{"compound": "B3 CaO", "measured": "CaO (Fm-3m): highest zone-centre phonon = 295 cm⁻¹ (infrared dielectric response)", "method": "r2SCAN", "remark": "without LO-TO splitting", "highest phonon wavenumber at q = 0 (without LO–TO splitting) [cm^-1]": 384}
{"compound": "CaAg₂Se₂", "space_group": "P-3m1", "method": "HSEsol", "mean atomic volume [Å³/atom]": 22.4}
{"compound": "TiTaAl", "space_group": "P63/mmc", "method": "HSE06", "DOS near E_F (about ±0.2 eV) [states/eV per atom]": 0.238}
{"compound": "Bi₂Si₂O₇", "space_group": "C2/m", "system": "at 12 GPa", "method": "r2SCAN+D3(BJ)-ATM", "mean atomic volume [Å³/atom]": 11.8}